Task: estimate the GFN1-xTB (tight binding) result for GaB3N2As2 [R3m].
Answer: average volume per atom 11 Å³ per atom

Task: estimate the PBE result for YInAs4Al2N8 [Cm].
Answer: average volume per atom 14 Å³ per atom

Task: estimate the PBEsol result for Ag2CaGeO4 [I-42m] (+2.4% axial strain in the [100] direction).
Answer: average volume per atom 15 Å³ per atom

Q: What does MEAM (force field) give for Co6Pd [C2/m] (under biaxial strain of -1.2% in the (001) plane)?
A: The average volume per atom is 12 Å³ per atom.

Q: What does vdW-DF2 give for MoO6W [Amm2] (under 1.5 GPa)?
A: The average volume per atom is 15 Å³ per atom.

Q: What does PBE give for AlGaP2 [P3m1] (under 0.5 GPa)?
A: The average volume per atom is 21 Å³ per atom.

Task: estimate the r2SCAN result for CoPd [P4/mmm] (FM ordering).
Answer: average volume per atom 13 Å³ per atom

Q: What does MACE-MPA-0 (machine-learned potential) give for MgZn2Se3 [P3m1]?
A: The average volume per atom is 25 Å³ per atom.

Task: estimate the PBEsol result for CdSeTeZn [P3m1].
Answer: average volume per atom 28 Å³ per atom

Q: What does LDA give for Ti2Sn2S7Se [P3m1] (+1.2% uniaxial strain along [1-100])?
A: The average volume per atom is 20 Å³ per atom.

Q: What does GFN1-xTB (tight binding) give for SnSi4CGe4 [R3m] (at 3 GPa)?
A: The average volume per atom is 21 Å³ per atom.

Q: What does PBEsol give for In2Te5 [I4/m]?
A: The average volume per atom is 33 Å³ per atom.
As measured, In2Te5 (C2/c) has a volume of 35.19 Å³/atom (diffraction).

Q: What does PET-OMAD-S (machine-learned potential) give for Hg4SeSnTe4 [R3m]?
A: The average volume per atom is 27 Å³ per atom.

Task: estimate the WC result for BiNa6P [P-6m2].
Answer: average volume per atom 27 Å³ per atom

Q: What does PBE+D3(BJ) give for Hf3SnTe8 [P-3m1]?
A: The average volume per atom is 29 Å³ per atom.

Q: What does MACE-MPA-0 (machine-learned potential) give for CdS6Zn5 [R3m] (+2% axial strain in the [0001] direction)?
A: The average volume per atom is 21 Å³ per atom.

Q: What does PET-MAD-S 1.6 (machine-learned potential) give for MgO2Zn [P-3m1] (-2.4% axial strain in the [11-20] direction)?
A: The average volume per atom is 9 Å³ per atom.

Q: What does r2SCAN give for AlB2-type NbB2 [P6/mmm]?
A: The average volume per atom is 9 Å³ per atom.

Q: What does PBE give for Ba2S6TiZr [Pmm2]?
A: The average volume per atom is 24 Å³ per atom.

Q: What does PBEsol give for RuS4Ti [Cmmm] (under 10 GPa)?
A: The average volume per atom is 17 Å³ per atom.

Task: estimate the PBEsol result for FHK2 [P4/mmm] (under biaxial strain of +3% in the (110) plane).
Answer: average volume per atom 21 Å³ per atom

Task: estimate the PBE result for BeP2Sc2Se [P-6m2].
Answer: average volume per atom 22 Å³ per atom

Q: What does PET-OMat-S (machine-learned potential) give for corundum-type V2O3 [R-3c] (+3% uniaxial strain along [0001])?
A: The average volume per atom is 11 Å³ per atom.
Experiment gives unstrained V2O3 (R-3c) a volume of 9.86 Å³/atom (diffraction).

Q: What does LDA give for Ag [Fm-3m] (under 9 GPa)?
A: The average volume per atom is 15 Å³ per atom.
In experiments on Ag (Fm-3m) at ambient pressure, the volume is 16.87 Å³/atom (diffraction).